First-principles data

With HISS, we obtain for γ-FeSi₂ a volume per atom of 12.3 A^3/atom. In the lab, FeSi2 (P4/mmm) shows a volume of 12.88 Å³/atom (diffraction).
Calculations on Co₂NiAl (space group Fm-3m, no. 225) with LDA (VWN) yield an electronic DOS in a window of about ±0.2 eV centered on the Fermi energy of 1.082 states/eV per atom, a mean Fermi velocity ⟨vF⟩ of 1.901 10⁵ m/s, a near-EF spin polarization of -60.46 % and a maximum local spin moment of 0.908 Bohr magnetons.
With DFT (LDA), we obtain for Ti₃Ru₂Ir (space group I4/mmm, no. 139) an electronic DOS in a window of about ±0.4 eV centered on the Fermi energy of 0.957 states/eV per atom.
With DFT (r2SCAN), we obtain for Ga₅P₂As₂Sb (space group C2, no. 5) a bulk elastic modulus of 73 GPa.
Calculations on Hg2MnPN4 (space group Fmm2) with DFT (PBEsol) yield a D_calc of 8.920 g/cm^3, a mean distance to the closest neighbouring atom of 1.853 Å, an a-axis lattice constant of 6.413 Å, a b-axis length of 6.414 Å, a unit cell dimension c of 9.832 Å and an average distance from the Hg site to its 4 nearest neighbors of 2.277 Å.
With hybrid DFT (HSE06), we obtain for MnHgF2 (space group C2/m) a calculated bandgap energy of 0.68 eV.
Calculations on Lu₂Co₃NiSi₄ (space group Ibam, no. 72) (Ibam order with 25% unlike pairs) with BEEF-vdW yield an electronic DOS in a window of about ±0.4 eV centered on the Fermi energy of 0.623 states/eV per atom.
Calculations on SrPbZn₂O₂S₂ (space group P3m1, no. 156) (-2.4% uniaxial strain along [11-20]) with rev-vdW-DF2 yield a median optical excitation energy of 5.504 eV, a strain-induced change in total energy of 2.953 meV/atom and a uniaxial stress σ (positive in tension) of -1.962 GPa.
Calculations on Pt5Ga3 (space group Pbam) (-3% uniaxial strain along [001], other dimensions held) with DFT (PBEsol) yield an electronic DOS in a window of about ±0.4 eV centered on the Fermi energy of 0.282 states/eV per atom, a strain-induced change in total energy of 13.03 meV/atom and a uniaxial stress σ (positive in tension) of -9.759 GPa.
With DFT (r2SCAN), we obtain for MnPt₁₄Sn (space group P4/mmm, no. 123) an electronic DOS in a window of about ±0.4 eV centered on the Fermi energy of 1.005 states/eV per atom, a near-EF spin polarization of 1.58 % and a maximum local spin moment of 4.199 Bohr magnetons.
With DFT (LDA), we obtain for Ni₃C (space group P6₃22, no. 182) a volume per atom of 9.2 A^3/atom.
With DFT (r2SCAN), we obtain for Ta₂CuCo₃Ni₂ (space group Cmmm, no. 65) a ΔHf of -0.13 eV/atom.
Calculations on BeZnSnGeP₄ (space group Ama2, no. 40) with PBEsol+D3 (remark: doubtful: it includes the strain energy of another functional's geometry) yield an energy relative to the I-4 ordering of 29.22 meV/atom.
With DFT (LDA), we obtain for TiPtAu (space group I4mm) (remark: doubtful: it includes the strain energy of another functional's geometry) a ΔHf of -0.74 eV/atom.
With DFT (PBEsol), we obtain for PdF₃ (space group R-3c, no. 167) (+3.6% biaxial strain in the (10-10) plane) a volume per atom of 13.6 A^3/atom. In the lab, unstrained PdF3 (R-3c) shows a volume of 12.78 Å³/atom (diffraction).
Calculations on RbCuWO₄ (space group I-4, no. 82) (-1.5% biaxial strain in the (001) plane) with DFT (r2SCAN) yield a strain-induced change in total energy of 1.936 meV/atom and a ⟨σ∥⟩ (tension positive) of -0.953 GPa.
Calculations on WS3 (space group Pbcn) (at 1.5 GPa) with rev-vdW-DF2 yield a longest S bond length in the first coordination shell of 2.335 Å and a volume change of -5.496 %.
Calculations on B₂S₃ (space group P3₁21, no. 152) with DFT (r2SCAN) yield a volume per atom of 18.2 A^3/atom. In the lab, B2S3 (P21/c) shows a volume of 20.04 Å³/atom (diffraction).
With DFT (r2SCAN), we obtain for Cs₂TeCl₄Br₂ (space group I4/mmm, no. 139) an average electron effective mass of 0.59 m0.
Calculations on Cr₅Fe₃ (space group Cmmm, no. 65) with DFT (PBEsol) yield a ΔHf of 0.08 eV/atom.
Calculations on FrRbMnF₅ (space group Pmmm, no. 47) with DFT (PBEsol) yield a ΔHf of -2.67 eV/atom.
With vdW-DF-C09, we obtain for PtTi₄Al₅ (space group P4/m, no. 83) (-1.2% uniaxial strain along [001]) an electronic DOS in a window of about ±0.2 eV centered on the Fermi energy of 0.610 states/eV per atom.
With hybrid DFT (HSE06), we obtain for Al₂SSe₂ (space group I4₁md, no. 109) (-1.2% uniaxial strain along [110]) a mean ε_trans of 0.515 %.
Calculations on Ta3NbO10 (space group Cm) with DFT (r2SCAN) yield a volume per atom of 13.9 A^3/atom.